Simulation summary

CoFe in Cmmm, No. 65, +4.5% uniaxial strain along [100]; LAK; net magnetization: 2.34 Bohr magnetons per atom [observed: unstrained CoFe (Pm-3m): saturation moment per atom 2.5 μB (0 K)]
Ru4Ge3C in R3, No. 146; PET-OMat-S (machine-learned potential); V/N: 13.8 Å³ per atom
ZrTaNbN3 in Amm2, No. 38, +1.5% uniaxial strain along [100], other dimensions held; GGA-PBE; density of states within about 0.4 eV of the Fermi energy: 0.327 states/eV per atom
Ga4Te2SeS, sheet, +2.4% biaxial strain in its plane; SCAN (remark: doubtful); electron affinity χ: 4.03 eV
Ta3Ru5B2 in P4/mbm, No. 127, -3.6% uniaxial strain along [110], other dimensions held; PET-MAD-S 1.6 (machine-learned potential); energy relative to the unstrained structure: 24.83 meV per atom; uniaxial stress (+ tensile, − compressive): -17.24 GPa
BaCo2As2 in I4/mmm, No. 139, at 20 GPa; MACE-MPA-0 (machine-learned potential); V/N: 16.7 Å³ per atom
ordered Mg0.5Zn0.5O in Pm, No. 6, +1% biaxial strain in the (010) plane; rigid-ion Morse (force field); energy relative to the unstrained structure: 1.045 meV per atom; mean biaxial stress (tension positive): 1.448 GPa
LaB6 in Pm-3m; r²SCAN; V/N: 10.2 Å³ per atom [observed: volume 10.26 Å³/atom (diffraction)]